Calculated properties

Q: What does r2SCAN meta-GGA give for the 3C-carborundum(110) surface (slab thickness 20.1 Å, H-passivated)?
A: The electron affinity is 3.32 eV.

Task: estimate the PBE0@PBE result for the 3C-aluminium nitride(110) surface (thickness t = 12.4 Å).
Answer: theoretical band gap 4.66 eV
Measurements on bulk AlN (zincblende, F-43m) find a band gap of 5.34 eV.

Q: What does PET-MAD-S 1.6 (machine-learned potential) give for the MgCdS2(11-20) surface (space group No. 166) (thickness t = 15.2 Å)?
A: The E_surf is 0.90 J m-2.

Q: What does r2SCAN meta-GGA give for Ba substituting for Sr in cubic SrTiO3 (space group Pm-3m) (1 in 8) (remark: doubtful: the cell's symmetry or starting geometry may have kept it from a lower structure)?
A: The mean distance between the dopant and its 12 nearest neighbours is 2.809 Å.

Q: What does rev-vdW-DF2 give for the ZrPtSi2(100) surface (space group No. 31) (thickness t = 8.1 Å)?
A: The electronic density of states near the Fermi level (within about 0.2 eV) is 0.377 states/eV per atom.

Q: What does r2SCAN meta-GGA give for vacancy-ordered double perovskite rubidium hexachlorostannate(IV) (space group No. 225)?
A: The theoretical band gap is 3.06 eV.
In the lab, it shows an optical gap of 4.42 eV (powder, diffuse reflectance).

Q: What does PBE+D3(BJ) give for Sr6N2BiSb (space group Fm-3m) (remark: doubtful: it includes the strain energy of another functional's geometry)?
A: The formation enthalpy is -0.97 eV per atom.

Q: What does MACE-MPA-0 (machine-learned potential) give for the (11-20) surface of CoAl2 (space group P-3m1) (6.9 Å film)?
A: The E_surf is 1.57 J m-2.

Task: estimate the rev-vdW-DF2 result for L12 PdAu3 (space group No. 221).
Answer: theoretical band gap 0.00 eV

Task: estimate the r2SCAN meta-GGA result for the RuNiSi2(100) surface (space group No. 4) (thickness t = 9.1 Å).
Answer: work function 4.47 eV

Q: What does DFT-LDA give for the Fe2CoNi(110) surface (space group No. 123) (thickness t = 8.1 Å)?
A: The electronic density of states near the Fermi level (within about 0.2 eV) is 0.963 states/eV per atom, the spin polarization P close to the Fermi level is -58.70 % and the largest local spin magnetic moment μ_spin is 2.817 μ_B.

Q: What does GGA-PBE give for the CsCl-type iron rhodium(110) surface (thickness t = 4.3 Å)?
A: The work function is 4.70 eV.

Task: estimate the DFT-LDA result for In4SnGeSi2O14 (space group No. 8).
Answer: enthalpy of mixing ΔH_mix from the Cm end members In2GeSiO7 and In2SnSiO7 6.683 meV atom⁻¹

Q: What does revPBE give for the SnSi2Ge3(11-20) surface (space group No. 156) (slab thickness 8.1 Å, H-passivated) (remark: doubtful: it includes the strain energy of another functional's geometry)?
A: The surface energy referenced to the bulk and molecular H2 is 0.098 J m-2.

Task: estimate the DFT-LDA result for lithium at the magnesium position (site 1 of 2) in clinopyroxene magnesium metagermanate (space group No. 15) (dopant: Li, 25%).
Answer: total magnetization of the cell 1 μ_B and largest local spin magnetic moment μ_spin 0.382 μ_B

Q: What does MACE-MPA-0 (machine-learned potential) give for the MnFeAl2(110) surface (space group No. 123) (thickness t = 8.1 Å)?
A: The E_surf is 1.79 J m-2.